Task: estimate the PBE result for Ru₄Ge₃C (R3) (+1.5% uniaxial deformation along [0001]) (remark: without LO-TO splitting).
Answer: maximum zone-center phonon frequency (no LO-TO splitting) 570 cm^-1

Q: What does PBEsol give for HfZrSi₂O₈ (I-4m2) (-4.5% equibiaxial strain in (001), other strain components zero)?
A: The average in-plane stress (tensile positive) is -29.68 GPa.

Q: What does PBE give for BCT-ZnO (+1% uniaxial deformation along [001])?
A: The atomic volume is 13.0 Å³/atom.
In experiments on unstrained ZnO (P63mc), the volume is 11.80 Å³/atom (diffraction).

Task: estimate the PBEsol result for In6P5As (Cm).
Answer: atomic volume 25.7 Å³/atom

Q: What does PET-OMat-S (machine-learned potential) give for YAl₂Si₂ (P-3m1) (+2.4% uniaxial deformation along [1-100])?
A: The atomic volume is 20.4 Å³/atom.
In the lab, unstrained YAl2Si2 (P-3m1) shows a volume of 20.06 Å³/atom (diffraction).

Q: What does PBE give for BaSrZr2O6 (Amm2) (started as Cm)?
A: The theoretical density is 5.615 g/cm3, the average nearest-neighbour interatomic distance is 2.238 angstrom, the lattice parameter along the a axis is 8.406 angstrom, the unit cell dimension b is 5.946 angstrom, the lattice parameter c is 5.957 angstrom and the shortest Zr nearest-neighbor distance is 2.075 angstrom.

Task: estimate the PBEsol result for Mg5Co9P7 (P-6) (-1% uniaxial strain along [0001]).
Answer: average DOS within approximately ±0.4 eV of the Fermi level 0.631 states/eV per atom, E_strained − E_unstrained 0.666 meV atom⁻¹ and σ_uniaxial (tensile > 0) -1.621 GPa

Q: What does LDA give for CaTiO₃ (P4mm)?
A: The theoretical density is 4.009 g/cm3, the average nearest-neighbour interatomic distance is 1.965 angstrom, the lattice parameter along the a axis is 3.783 angstrom, the lattice parameter c is 3.935 angstrom and the mean Ca-site bond distance (CN = 8) is 2.555 angstrom.
Experiment gives CaTiO3 (perovskite, Pnma) a density of 4.03 g/cm³ (293 K).

Q: What does PBE+D3(BJ) give for RbAgBr2 (P-3m1)?
A: The wavenumber of the lowest-lying optical phonon at the Brillouin zone centre (negative if imaginary) is 53.00 cm^-1.

Q: What does PBE give for Mn₂CoNi (Pmmm) (under biaxial strain of +2.4% in the (010) plane)?
A: The lattice parameter along the a axis is 2.572 angstrom, the unit cell dimension b is 3.473 angstrom, the lattice parameter c is 5.150 angstrom, the theoretical density is 8.214 g/cm3, the average nearest-neighbour interatomic distance is 2.505 angstrom and the distance from cobalt to the closest atom in its first coordination shell is 2.496 angstrom.

Q: What does HSE06@PBE give for a sheet of Hf4ZrS10?
A: The calculated smallest valence-to-conduction band gap at the same k-point is 2.095 eV.

Q: What does PW91 give for Mn₆InSb (P-6m2) (FM)?
A: The net magnetic moment μ is 1.32 μB per atom.